First-principles data

MACE-MPA-0 (machine-learned potential) gives YLuO₃ (space group P6₃/mmc, No. 194) (-3.6% axial strain along [0001] at fixed cross-section) an energy relative to the unstrained cell of 13.44 meV/atom and a uniaxial stress, positive in tension of -8.346 GPa.
vdW-DF-cx gives ordered Hf₀.₇₅Ti₀.₂₅N (space group R3̄m, No. 166) a density of states within about 0.2 eV of the Fermi level of 0.311 states/eV per atom.
PET-MAD-S 1.6 (machine-learned potential) gives PdNiSi2 (space group P21/m) (+1.5% biaxial strain in the (001) plane, other dimensions held) an energy relative to the unstrained cell of 6.503 meV/atom and a mean in-plane stress, positive in tension of 5.003 GPa.
Tersoff (force field) predicts that ordered Ge₀.₁₂₅Si₀.₈₇₅ (space group R3m, No. 160) ((0001) in-plane biaxial strain of -3%) has an energy relative to the unstrained cell of 25.00 meV/atom and a mean in-plane stress, positive in tension of -6.758 GPa.
PBEsol predicts that CoNiSnS₄ (space group Cm, No. 8) has a lattice constant a of 11.59 Å, a lattice constant b of 3.524 Å, a lattice constant c of 6.242 Å, a density of 4.877 g/cm³, a mean distance to the nearest neighbour of 2.236 Å and a β of the conventional cell of 103.0 °.
PBE predicts that ScInAlN₃ (space group C2/m, No. 12) has a density of 5.713 g/cm³, a mean distance to the nearest neighbour of 2.139 Å, a lattice constant a of 5.502 Å, a lattice constant b of 9.485 Å, a lattice constant c of 5.461 Å and a β of the conventional cell of 111.0 °.
PBE predicts that ordered In₀.₅Ga₀.₅P (space group P3m1, No. 156) ((0001) in-plane biaxial strain of +3%) has a lattice constant a of 4.163 Å, a lattice constant c of 13.19 Å, a density of 4.134 g/cm³, a mean distance to the nearest neighbour of 2.476 Å, a shortest distance from In to its first shell of neighbours of 2.564 Å and a longest distance from In to its first shell of neighbours of 2.588 Å.
PBE+D4 predicts that CdS (space group P63mc) (on the lattice of CdSe) (remark: without LO-TO splitting) has a top optical phonon of 243 cm-1. Measurements on CdS (F-43m) find a highest zone-centre phonon of 246 cm⁻¹ (film, 4.1 nm, 100 K, in situ resonant Raman).